{"compound": "cryolite-type Na₃YCl₆", "lab value": "volume = 25.23 Å³/atom (293 K, diffraction)", "method": "GGA-PBEsol", "average volume per atom [Å³ per atom]": 24.8}
{"compound": "WMoS3Se", "system": "sheet", "method": "GGA-PBE", "remark": "doubtful", "E_vac − E_VBM [eV]": 5.84}
{"compound": "1T-NbTe₂", "space_group": "P3̄m1", "system": "+2.25% shear deformation between [11̄00] and [0001]", "lab value": "unstrained NbTe2 (monoclinic distorted 1T, C2/m): highest zone-centre phonon = 254.1 cm⁻¹ (Raman spectroscopy)", "method": "optB88-vdW", "remark": "without LO-TO splitting", "highest Γ-point phonon frequency [cm⁻¹]": 245}
{"compound": "CoCu", "space_group": "Pm-3m", "method": "DFT-LDA", "average DOS within approximately ±0.2 eV of the Fermi level [states/eV per atom]": 0.875, "average Fermi velocity [10⁵ m/s]": 3.484, "spin polarization around the Fermi energy [%]": -61.72, "maximum atom-resolved spin moment [Bohr magnetons]": 1.487}
{"compound": "Mg₄ZrSnO₈", "space_group": "P2/m", "system": "+4.5% equibiaxial strain in (001)", "method": "HSE06@PBE", "computed direct gap Eg,dir [eV]": 4.659}
{"compound": "BiSbTe₃", "space_group": "R3m", "method": "PET-OMAD-S+D3(BJ) (machine-learned potential)", "E_form [eV/atom]": -0.17}
{"compound": "InPO₄", "space_group": "Pnma", "method": "r²SCAN", "average electron effective mass [m_e]": 0.41}
{"compound": "Ta₃FeS₆", "space_group": "P6₃22", "system": "-0.5% uniaxial strain parallel to [0001]", "method": "GGA-PBEsol", "average DOS within approximately ±0.4 eV of the Fermi level [states/eV per atom]": 0.364, "spin polarization around the Fermi energy [%]": 2.37, "maximum atom-resolved spin moment [Bohr magnetons]": 0.374, "strain energy [meV atom⁻¹]": 0.273, "axial stress under uniaxial loading (tensile positive) [GPa]": -0.936}
{"compound": "Sr₂WMoO₆", "space_group": "Fm3̄m", "method": "PET-OMat-S (machine-learned potential)", "average volume per atom [Å³ per atom]": 13.8}
{"compound": "BaSi₂", "space_group": "P6/mmm", "system": "at p = 2 GPa", "method": "GGA-PBEsol", "ΔV/V [%]": -3.011}
{"compound": "h-MgO", "space_group": "P63/mmc", "lab value": "MgO (phase not stated): band gap = 7.8 eV (bulk value, approximate)", "method": "DFT-LDA", "computed band gap [eV]": 3.31}
{"compound": "2H-AgAlO₂", "lab value": "AgAlO2 (Pna21): optical gap = 2.8 eV (give or take 0.1, at an unstated temperature, by diffuse reflectance, on a powder)", "method": "r²SCAN", "computed band gap [eV]": 1.98}